| Crystal | Symmetry | System | expt. | Theory | Remark | Result |
|---|---|---|---|---|---|---|
| Al₂MgGeN₄ | #121 | biaxially strained by -1.5% in the (100) plane | - | PBEsol on HSE06 bands+SOC | doubtful | direction-averaged hole drift mobility at 300 K 27.65 cm²/Vs; average μh in the strain plane at 300 K 32.77 cm²/Vs; 300 K hole mobility in the direction normal to the strained plane 17.43 cm²/Vs |
| Bi₂Te₂Se | #11 | - | Bi2Te2Se (kawazulite, rhombohedral tetradymite-type, R-3m): band gap = 0.3 eV (single crystal, 295 K, infrared reflectance with Kramers-Kronig analysis) | LDA | - | theoretical minimum direct energy gap 0.491 eV |
| Cs3RbSe2 | P-4m2 | - | - | r2SCAN | - | lowest zone-center optical phonon frequency (negative if imaginary) 38.49 cm^-1; mean electronic dielectric constant ε∞ 3.257; orientationally averaged refractive index in the long-wavelength limit 1.805; optical birefringence (extraordinary minus ordinary) 0.001 |
| NaKRbAs | #186 | lattice fixed to that of RbKNaSb | - | HSE06 | - | theoretical minimum direct energy gap 0.385 eV |
| magnesium telluride | #216 | - | MgTe (phase not stated): zone-centre TO phonon = 235 cm⁻¹ (300 K, Raman spectroscopy) | PBEsol | without LO-TO splitting | highest phonon wavenumber at q = 0 (without LO–TO splitting) 238 cm^-1 |
| Bi₂CaSrO₆ | #146 | biaxially strained by -2.25% in the (10-10) plane | - | PBEsol | without LO-TO splitting | highest phonon wavenumber at q = 0 (without LO–TO splitting) 608 cm^-1 |
| ordered Sn₀.₅Ge₃.₅C | #119 | biaxially strained by +1% in the (100) plane | - | HSE06 | doubtful: the cells may differ in a second way, such as a distortion that only some of them made, so their differences needn't come from the stated change | E(ε) − E(0) 0.691 meV/atom; mean in-plane stress (negative in compression) 1.209 GPa |
| MnZr₃O | #221 | -3% [110] uniaxial strain, lateral dimensions fixed | - | PBEsol | without LO-TO splitting | highest phonon wavenumber at q = 0 (without LO–TO splitting) 606 cm^-1 |
| Ru₃Ir | #47 | - | - | r2SCAN | - | D_calc 15.02 g/cc; mean nearest-neighbour (NN) spacing 2.664 Å; a-axis lattice constant 2.683 Å; unit-cell edge length b 3.803 Å; c 5.370 Å; mean Ru-site bond distance (CN = 12) 2.684 Å |
| MoTiGe | #129 | - | - | HSE06 | - | electronic density of states near the Fermi level (within about 0.2 eV) 0.535 states/eV per atom |
| VFe | #221 | biaxially strained by -1% in the (001) plane | unstrained VFe (Pm-3m): volume = 12.32 Å³/atom (diffraction) | LDA | - | volume 11.0 A^3/atom |
| CaBa₂Sb₂ | #164 | lattice fixed to that of Ba₂SrSb₂ | - | PBEsol | - | mean nearest-neighbour (NN) spacing 3.430 Å; mean Ca-site bond distance (CN = 12) 3.774 Å |